Computed values

AlLaSe3 (R-3c) was studied in PBEsol, where its calculated E_g equals 0.63 eV.

NbTa3O10 (Cm) (under biaxial strain of +1.5% in the (100) plane, other dimensions fixed) was studied in RPBE, where its calculated direct band gap equals 1.823 eV.

Within PBEsol, Ti2N2O (Cc) is found to have an average electron effective mass of 1.30 m0.

Within rev-vdW-DF2, 2H-PbI2 (P-3m1) (remark: without LO-TO splitting) is found to have an ω_max(Γ) of 110 cm-1. As measured, PbI2 (P-3m1) has a highest zone-centre phonon of 93.97 cm⁻¹ (film, Raman spectroscopy).

Within HSEsol, Mn2PBr (Cm) (under uniaxial strain of -2% in the [100] direction) is found to have a net magnetization of 0.00 μB per atom.

Within PBEsol, ZrHfO4 (Pc) (biaxial ε_∥ = -1%, (010) plane) is found to have a calculated direct band gap of 4.224 eV.

Al4In2N5Sb (P3m1) (biaxial ε_∥ = -1%, (0001) plane) was studied in LDA, where its mean atomic volume equals 13.8 Å³/atom.

Cr3Os (Pm-3n) was studied in PET-OMAD-S (machine-learned potential), where its mean atomic volume equals 12.1 Å³/atom. When it is measured, the volume is 12.79 Å³/atom (diffraction).

CrZrN2 (P4/mmm) (under biaxial strain of +2.25% in the (001) plane, other dimensions fixed) was studied in LDA, where its electronic density of states near the Fermi level (within about 0.2 eV) equals 0.371 states/eV per atom, its average electron speed at the Fermi level equals 5.511 10⁵ m/s, its spin polarization near the Fermi level equals 30.01 %, its maximum local spin moment equals 2.962 μB, its energy difference ΔE with respect to the unstrained lattice equals 20.39 meV atom⁻¹ and its average in-plane stress (tensile positive) equals 13.03 GPa.

Within PBEsol, a sheet of HfTiSe4 is found to have a lattice parameter a of 3.597 Å, a lattice parameter b of 6.230 Å, an average nearest-neighbor distance of 2.574 Å and a height difference Δz between the highest and lowest atoms of 3.172 Å.

Within PBEsol, Al2ScN3 (P3m1) (+3% uniaxial strain along [1-100]) is found to have a lowest zone-center optical phonon frequency (negative if imaginary) of 84.49 cm-1, a relative permittivity ε_r (electronic contribution, averaged over directions) of 5.557 and a n_∞ (orientational average) of 2.357.

Sc2YLaO6 (P3m1) was studied in PBEsol, where its hole effective mass (harmonic mean over directions) equals 1.233 m0.

Within PBEsol, SnZrPb2O6 (Pmm2) is found to have a longest center-to-vertex distance in the Zr coordination polyhedron of 2.213 Å.

Within PBEsol, SiSn (R3m) (biaxial ε_∥ = -3%, (0001) plane) is found to have an energy difference ΔE with respect to the unstrained lattice of 23.14 meV atom⁻¹ and an average in-plane stress (tensile positive) of -4.776 GPa.

Within HSE06@PBE, a sheet of Sb2SSeTe (biaxially strained in plane by +4.5%) is found to have a calculated direct band gap of 1.453 eV.

Within PET-OMat-S+D3(BJ) (machine-learned potential), Janus SnSSe (biaxial ε_∥ = +1.6%, (0001) plane) is found to have an energy difference ΔE with respect to the unstrained lattice of 3.540 meV atom⁻¹ and an average in-plane stress (tensile positive) of 1.398 GPa.